DFT results

Task: estimate the HSEsol result for the (010) facet of ZrTiSi4 [#2] (10.0 Å film).
Answer: density of states within about 0.2 eV of the Fermi level 0.331 states/eV per atom

Q: What does r2SCAN meta-GGA give for the (10-10) facet of WRu5 [#189] (4.1 Å film)?
A: The work function is 4.47 eV.

Q: What does r²SCAN+SOC give for the (110) facet of Sn4BiTe5 [#87] (14.1 Å film)?
A: The work function is 3.97 eV.

Task: estimate the DFT (PBEsol) result for the (100) facet of Sc2ZrIn [#139] (6.6 Å film).
Answer: theoretical band gap 0.00 eV

Task: estimate the DFT (PBEsol) result for the (100) facet of Ir8Pt [#139] (12.2 Å film).
Answer: surface energy 3.37 J/m²

Task: estimate the MACE-MPA-0 (machine-learned potential) result for V3CoNi2Si3 [#156].
Answer: bulk modulus 140 GPa

Task: estimate the DFT (PBEsol) result for the (11-20) facet of La2PAs [#166] (6.4 Å film).
Answer: surface energy 1.33 J/m²

Task: estimate the DFT (PBEsol) result for the point defect V_Pd^× in Ca3Pd4Al4 [#121] (33-atom cell).
Answer: density of states within about 0.4 eV of the Fermi level 0.466 states/eV per atom

Q: What does HSE06 hybrid DFT give for the point defect In_Pt in Li2PtH6 [#225] (1 in 8)?
A: The theoretical widest gap near the Fermi level is 1.436 eV, the theoretical gap between filled and empty levels is 0.000 eV, the net spin moment of the cell is 1 μB and the largest spin moment on one atom is 0.074 μB.

Task: estimate the SCAN+rVV10 result for the (101) facet of RaAgPoF [#129] (8.4 Å film) (remark: doubtful: it includes the strain energy of another functional's geometry).
Answer: surface energy 0.52 J/m²

Task: estimate the rev-vdW-DF2 result for the (11-20) facet of Rb2NaMnH6 [#164] (8.9 Å film).
Answer: magnetic moment 0.20 μB per atom

Q: What does r²SCAN+rVV10 give for the (001) facet of Y6Rh5Ga [#71] (21.7 Å film)?
A: The surface energy is 1.50 J/m².

Q: What does DFT (PBEsol) give for the point defect V_In^× (site 1 of 3) in In5P4As [#12] (30-atom cell)?
A: The density of states within about 0.4 eV of the Fermi level is 0.532 states/eV per atom.

Q: What does HSE06 hybrid DFT give for the (110) facet of InSn [#141] (3.4 Å film) (remark: doubtful: it includes the strain energy of another functional's geometry)?
A: The surface energy is 0.52 J/m².

Task: estimate the r²SCAN+rVV10 result for PtTaNbS4Se2 [#8].
Answer: density of states within about 0.4 eV of the Fermi level 0.148 states/eV per atom

Task: estimate the r²SCAN+D3(BJ)-ATM result for the (10-10) facet of ScAuIn [#194] (8.3 Å film).
Answer: density of states within about 0.2 eV of the Fermi level 0.592 states/eV per atom

Task: estimate the HSE06 hybrid DFT result for the (100) surface of TaSn2 [Fddd] (8.4 Å film) (remark: doubtful: it includes the strain energy of another functional's geometry).
Answer: surface energy 1.52 J/m²

Q: What does r²SCAN+D3(BJ) give for the point defect Sc_Ta in double perovskite Sr2AlTaO6 [#225] (1 in 4)?
A: The substitution energy is 4.13 eV.

Task: estimate the mBEEF result for the point defect O_i^× in CaV4O8 [#1] (26-atom cell, from the pure elements) (remark: doubtful: it includes the strain energy of another functional's geometry).
Answer: formation energy -0.78 eV

Task: estimate the WC result for the point defect Bi_Pt in CuPtF6 [#148] (1 in 4).
Answer: density of states within about 0.4 eV of the Fermi level 0.385 states/eV per atom, spin polarisation near the Fermi level -48.40 %, net spin moment of the cell 4.994 μB and largest spin moment on one atom 0.735 μB

Q: What does RPA@r²SCAN give for V2SeS3H2 [#6]?
A: The energy of mixing from VSe2H and VS2H in the R3m structure is 4.2 meV/atom.

Task: estimate the SCAN+rVV10 result for the (110) surface of TaPt [P4/nmm] (7.1 Å film) (remark: doubtful).
Answer: density of states within about 0.2 eV of the Fermi level 0.669 states/eV per atom

Task: estimate the optB88-vdW result for a 2D slab of Hf2Pt3S7Se3 [#8] (2 layers) (remark: doubtful).
Answer: electron affinity 4.82 eV

Task: estimate the DFT (PBEsol) result for the (10-10) surface of YbFe2 [P63/mmc] (4.3 Å film) (remark: doubtful).
Answer: density of states within about 0.2 eV of the Fermi level 2.534 states/eV per atom and spin polarisation near the Fermi level -61.52 %

Q: What does HSE12 give for Ge2SSe [#14]?
A: The theoretical band gap is 1.60 eV.
As measured, Ge2SSe (alloy, Pnma) has a band gap of 1.28 eV (optical absorption).

Task: estimate the r2SCAN meta-GGA result for Pd2NiAu3Sn6 [#12].
Answer: density of states within about 0.4 eV of the Fermi level 0.372 states/eV per atom

Task: estimate the r2SCAN meta-GGA result for the point defect V_Ba^× in BaSO4 [#62] (48-atom cell, from the pure elements).
Answer: formation energy 12.37 eV

Q: What does r2SCAN meta-GGA give for the point defect V_N^× (next to 2 Al and 2 Ga) in Ga4Al2N3P3 [#3] (24-atom cell)?
A: The mean outward shift of the defect site's first shell of neighbours is 0.049 Å and the largest shift of a host atom is 0.276 Å.

Q: What does r2SCAN meta-GGA give for HfPd4In3 [#139]?
A: The volume is 17.5 Å³ per atom.

Task: estimate the HSE06 hybrid DFT result for the (110) facet of YCrO4 [#141] (5.0 Å film).
Answer: magnetic moment 0.17 μB per atom

Q: What does HISS give for the point defect V_Se^× in TaMoS3Se [#164] (36-atom cell)?
A: The density of states within about 0.4 eV of the Fermi level is 0.201 states/eV per atom.

Task: estimate the r²SCAN+rVV10 result for the point defect Ta_Ge in GeBi2Te4 [#166] (1 in 4).
Answer: lattice constant a 4.332 Å, lattice constant c 41.81 Å, mean distance from the doped site to its 6 nearest neighbours 2.872 Å and change in volume per atom -0.532 %